Computed values

| crystal | symmetry | functional | result | measured |
|---|---|---|---|---|
| O4SiTi | F-43m, no. 216 | PBE | VRH shear modulus G 25.70 GPa; VRH-averaged elastic modulus E 71.59 GPa; C11 133.8 GPa; C12 99.83 GPa; C44 33.97 GPa | - |
| CuTlSSe | Pmm2 | PBEsol | VRH shear modulus G 19.67 GPa; VRH-averaged elastic modulus E 53.34 GPa; polycrystalline Poisson's ratio ν (Hill average) 0.356; polycrystalline longitudinal sound velocity 3.619 km s⁻¹; speed of sound (shear waves, polycrystal) 1.713 km s⁻¹; elastic Debye temperature θD 200.4 K | - |
| GaSb | - | PBE | VRH shear modulus G 28.25 GPa; VRH-averaged elastic modulus E 70.02 GPa; C11 71.60 GPa; C12 31.33 GPa; C44 35.45 GPa; polycrystalline Poisson's ratio ν (Hill average) 0.239 | shear modulus = 34.2 GPa (isotropic average of measured elastic constants), Young's modulus = 88 GPa (zincblende, isotropic polycrystal average), C11 = 88.39 GPa (single crystal, 298 K), C12 = 41.43 GPa (zinc blende), C44 = 43.2 GPa (zinc blende, 300 K), Poisson's ratio = 0.3 (sphalerite) |
| Co3Rh | Cmmm, no. 65 | MACE-MPA-0 (machine-learned potential) | VRH shear modulus G 112.2 GPa; VRH-averaged elastic modulus E 285.1 GPa; polycrystalline Poisson's ratio ν (Hill average) 0.270; polycrystalline longitudinal sound velocity 6.069 km s⁻¹; speed of sound (shear waves, polycrystal) 3.407 km s⁻¹; elastic Debye temperature θD 492.9 K | - |